{"compound": "Ga3Sc4BN8", "space_group": "P3m1", "method": "DFT (PBEsol)", "theoretical energy band gap [eV]": 2.06}
{"compound": "CoPdAs", "space_group": "P4/nmm", "method": "DFT (PBEsol)", "C33 [GPa]": 333.5, "C44 [GPa]": 40.11, "Poisson's ratio (Hill)": 0.369, "isotropic aggregate V_P [km/s]": 5.134, "transverse sound velocity v_t of the polycrystalline aggregate [km/s]": 2.339, "elastic Debye temperature θ_D [K]": 330.4}
{"compound": "MgB2O4", "space_group": "I4/m", "method": "DFT (PBEsol)", "theoretical energy band gap [eV]": 4.91}
{"compound": "Li4CoSn2S7", "space_group": "C2", "method": "ωB97X", "magnetization M [μ_B/atom]": 0.21}
{"compound": "C22H14N2", "space_group": "P21/c", "system": "at 3 GPa", "method": "PET-MAD-S 1.6+D3(BJ) (machine-learned potential)", "mean atomic volume [Å3/atom]": 8.0, "expt.": "C22H14N2 (P21/c) at ambient pressure: volume 9.59 Å³/atom (293 K, diffraction)"}
{"compound": "ZrTaW", "space_group": "Imma", "method": "LAK", "density of states within about 0.2 eV of the Fermi energy [states/eV per atom]": 1.229}
{"compound": "K2Ga2S3Se", "space_group": "R3m", "method": "r2SCAN+D3(BJ)", "density of states within about 0.2 eV of the Fermi energy [states/eV per atom]": 0.561}
{"compound": "Cu2HgSiSe4", "space_group": "Pmn21", "method": "DFT (PBEsol)", "mean atomic volume [Å3/atom]": 22.1}
{"compound": "ScSb3S3Te3", "space_group": "Pm", "method": "rev-vdW-DF2", "remark": "doubtful: the gap is so narrow that the bands may be inverted", "reciprocal of the direction-averaged inverse hole effective mass [m₀]": 0.141}
{"compound": "Sr2LuO3F", "space_group": "P4/nmm", "method": "HSE06 hybrid DFT", "formation energy per atom [eV/atom]": -3.31}
{"compound": "Ni5Cu3In4", "space_group": "P3m1", "system": "at 12 GPa", "method": "r2SCAN meta-GGA", "cell length a [angstrom]": 4.165, "unit-cell parameter c [angstrom]": 10.36, "mass per unit volume [g/cc]": 10.06, "average nearest-neighbor distance ⟨d_NN⟩ [angstrom]": 2.520, "smallest first-neighbour distance of copper [angstrom]": 2.469, "longest Cu–X distance (X = first-shell neighbor) [angstrom]": 2.990}
{"compound": "GaPbIO6", "space_group": "P312", "method": "r2SCAN meta-GGA", "elastic Debye temperature θ_D [K]": 367.5}
{"compound": "B2 VRu", "method": "DFT-LDA", "mean atomic volume [Å3/atom]": 12.9, "expt.": "volume 13.37 Å³/atom (diffraction)"}
{"compound": "Nb5Pd", "space_group": "Cmmm", "method": "r2SCAN meta-GGA", "formation energy per atom [eV/atom]": -0.11}
{"compound": "Zr2AgNi3In2", "space_group": "P-4m2", "system": "-1.5% uniaxial strain along [001]", "method": "HSE06 hybrid DFT", "mean atomic volume [Å3/atom]": 16.3}
{"compound": "RaMgPH", "space_group": "P3m1", "method": "SCAN+rVV10", "reciprocal of the direction-averaged inverse hole effective mass [m₀]": 0.827}